Computed values

At the HSE06 hybrid DFT level, the Fe-Pt-Pd-Ni compound Fe₅Pt₂PdNi₂ [#123] shows a calculated band gap of 0.00 eV.

At the DFT-LDA level, the W-Ga compound W₃Ga [#223] shows a calculated band gap of 0.00 eV.

At the r2SCAN meta-GGA level, the (1 1 0) surface plane of thallium copper hafnium sulfide TlCuHfS₃ [#63] (7.1 Å film) shows a calculated band gap of 1.64 eV.

According to DFT-LDA, the (10-10) surface of Ag3AuSe2 [R32] (8.4 Å film) has a calculated band gap of 0.42 eV. Experiment gives bulk Ag3AuSe2 (I4132) a band gap of 0.9 eV (powder, diffuse reflectance).

At the GGA-PBEsol level, the D019 Fe₃Ge(101̄0) surface [#194] (4.4 Å film) shows a calculated band gap of 0.00 eV.

At the HSE06 hybrid DFT level, the cesium copper manganese iodide Cs₂CuMnI₆ [#139] shows a calculated band gap of 0.40 eV.

According to HISS, the (1 1 0) surface plane of yttrium manganese silicide YMn₄Si₂ [#65] (14.7 Å film) has a calculated band gap of 0.00 eV.

According to PBEsol+DMFT, the (100) surface of Ni8Cu3 [C2/m] (3.8 Å film) has a calculated band gap of 0.00 eV.

According to HSE06+D3(BJ), a 2D sheet of hafnium tantalum selenide Hf₂TaSe₆ [#148] (1 layer) has a calculated band gap of 0.00 eV.

At the HSE06 hybrid DFT level, the (0 0 1) surface plane of Pt-Au-Ag compound PtAu₄Ag₄ [#139] (8.2 Å film) shows a calculated band gap of 0.00 eV.

At the HSE06 hybrid DFT level, the Sr₂ZnGeN(0 1 0) surface [#11] (9.4 Å film) shows a calculated band gap of 0.00 eV.

At the HSE06 hybrid DFT level, the barium calcium silver sulfide Ba₂CaAg₂S₄ [#12] shows a calculated band gap of 2.46 eV.

At the HSE06 hybrid DFT level, the (100) surface of EuGa4 [I4/mmm] (6.5 Å film) shows a calculated band gap of 0.00 eV.

According to HISS, the (112̄0) surface plane of Co-Zn-Ga compound Co₄ZnGa₃ [#166] (6.0 Å film) has a calculated band gap of 0.00 eV.

According to DFT-LDA, the bismuth indate(112̄0) surface [#161] (8.8 Å film) has a calculated band gap of 2.32 eV.

At the r2SCAN meta-GGA level, the Sc₂HfNiCu₂Al₃(0 1 0) surface [#38] (12.0 Å film) shows a calculated band gap of 0.00 eV.

According to HSE06 hybrid DFT, theta-tantalum nitride [#187] has a calculated band gap of 0.00 eV. In the lab, TaN (ε, hexagonal, P-62m) shows a band gap of 0 eV (a metal, no gap).

According to r2SCAN+SOC, the (1 1 0) surface plane of zirconium aluminum nitride Zr₃AlN [#63] (12.8 Å film) has a calculated band gap of 0.00 eV.

According to HISS, the (010) surface of ScSeS [P-1] (9.6 Å film) has a calculated band gap of 2.89 eV.

According to HSE06 hybrid DFT, the Y-Sc-Au compound Y₂ScAu [#44] has a calculated band gap of 0.00 eV.

At the HSE12s+SOC level, Ba2AuN [R-3m] shows a calculated band gap of 1.08 eV.

According to HSE06 hybrid DFT, the (100) surface of Ba2CuN2 [I4/mmm] (6.0 Å film) has a calculated band gap of 0.00 eV.

At the r2SCAN meta-GGA level, the barium indium telluride Ba₂InTe₄ [#11] shows a calculated band gap of 0.00 eV.

According to HSEsol, Ga₅N₂PAs₂ [#160] has a calculated band gap of 0.00 eV.